DFT results

Ag$_3$In$_4$Sn (Pm), -1% uniaxial strain along [001] | DFT (PBEsol) | mean atomic volume: 22.1 Å3/atom
Li$_2$TaVN$_4$ (C2/m) | MACE-MPA-0 (machine-learned potential) | mean atomic volume: 9.9 Å3/atom
Li$_2$RhPtGa$_4$ (R$\bar{3}$m), -1% biaxial strain in the (0001) plane | DFT (r2SCAN) | mean atomic volume: 13.7 Å3/atom
Sr$_2$SnZrO$_6$ (Pmm2) | MACE-MPA-0 (machine-learned potential) | mean atomic volume: 14.3 Å3/atom
AuCu$_9$In$_2$ (Cmmm), at 6 GPa | DFT (PBE) | mean atomic volume: 13.5 Å3/atom
cubic rhenium(VI) oxide, +2% uniaxial strain along [001] | MACE-MPA-0 (machine-learned potential) | mean atomic volume: 13.9 Å3/atom; vs measured: unstrained ReO3 (Pm-3m): volume 13.02 Å³/atom (diffraction)
B$_4$N$_3$As (Pmm2) | DFT-LDA | mean atomic volume: 10.5 Å3/atom
NaAuCl$_2$ (Amm2), at 3 GPa | PET-OMat-S (machine-learned potential) | mean atomic volume: 20.9 Å3/atom
PbSi$_7$C$_8$ (Pm) | GFN1-xTB (tight binding) | mean atomic volume: 11.9 Å3/atom
TaSbO5 (Cmcm) | revPBE | mean atomic volume: 14.3 Å3/atom
Ga$_3$AsSb$_2$ (Imm2) | r2SCAN+SOC | mean atomic volume: 26.7 Å3/atom
Ir2PtNiSi4 (Pm), -1.6% biaxial strain in the (100) plane | PET-OMAD-S (machine-learned potential) | mean atomic volume: 13.6 Å3/atom
BaAl$_2$ZrO$_6$ (P4/mmm) | DFT (PBEsol) | mean atomic volume: 10.4 Å3/atom
cubic PbZrO3 (Pm-3m) | DFT (PBE) | mean atomic volume: 14.7 Å3/atom; vs measured: PbZrO3 (Pbam): volume 14.27 Å³/atom (100 K, diffraction)
Nb$_2$F (Fmmm) | DFT (PBEsol) | mean atomic volume: 15.5 Å3/atom
lithium manganese(III,IV) oxide (Imma) | PET-OMat-S (machine-learned potential) (remark: not the ground state) | mean atomic volume: 10.3 Å3/atom; vs measured: LiMn2O4 (Fd-3m): volume 10.00 Å³/atom (diffraction)
CrNbF$_6$ (I4/mmm) | DFT (r2SCAN) | mean atomic volume: 17.1 Å3/atom; vs measured: volume 16.22 Å³/atom (293 K, diffraction)
MgCr$_4$O$_8$ (F$\bar{4}$3m) | MACE-MPA-0 (machine-learned potential) | mean atomic volume: 11.2 Å3/atom
Ge$_7$C (P3m1) | PET-MAD-S 1.6 (machine-learned potential) | mean atomic volume: 20.1 Å3/atom
MgSnZnO$_3$ (Cm), at 8 GPa | PET-OMat-S (machine-learned potential) | mean atomic volume: 13.4 Å3/atom
Re$_3$B (Cmcm), at 3 GPa | DFT (PBE) | mean atomic volume: 12.4 Å3/atom; vs measured: Re3B (Cmcm) at ambient pressure: volume 12.21 Å³/atom (diffraction)
CdHgSeTe (R3m), +0.5% uniaxial strain along [0001] | DFT (PBEsol) | mean atomic volume: 31.6 Å3/atom
MgCdZn$_2$S$_4$ (P3m1), P3m1 order with 10% unlike pairs | DFT (r2SCAN) | mean atomic volume: 21.7 Å3/atom
Ca3PbF8 (Cmmm) | DFT (PBE) | mean atomic volume: 15.0 Å3/atom
KCu4Se3 (P4/mmm) | DFT (r2SCAN) | mean atomic volume: 19.4 Å3/atom
normal spinel dimagnesium titanate (Fd$\bar{3}$m) | AM05 | mean atomic volume: 10.6 Å3/atom
PdAu4Cu3Sn4 (C2/m), at 1.5 GPa | DFT (PBEsol) | mean atomic volume: 17.9 Å3/atom
B$_2$PN (P$\bar{4}$m2) | DFT (r2SCAN) | mean atomic volume: 8.7 Å3/atom
W2Ta (I4/mmm) | DFT (PBE) | mean atomic volume: 16.6 Å3/atom
K$_4$InTaCl$_{12}$ (R$\bar{3}$m), +3% biaxial strain in the (0001) plane | PET-OMAD-S+D3(BJ) (machine-learned potential) | mean atomic volume: 26.8 Å3/atom
WMoS$_4$ (P2/m) | GFN1-xTB (tight binding) | mean atomic volume: 17.1 Å3/atom
paraguanajuatite (dibismuth triselenide), at 3 GPa | GFN1-xTB (tight binding) | mean atomic volume: 24.5 Å3/atom; vs measured: Bi2Se3 (R-3m) at ambient pressure: volume 28.38 Å³/atom (diffraction)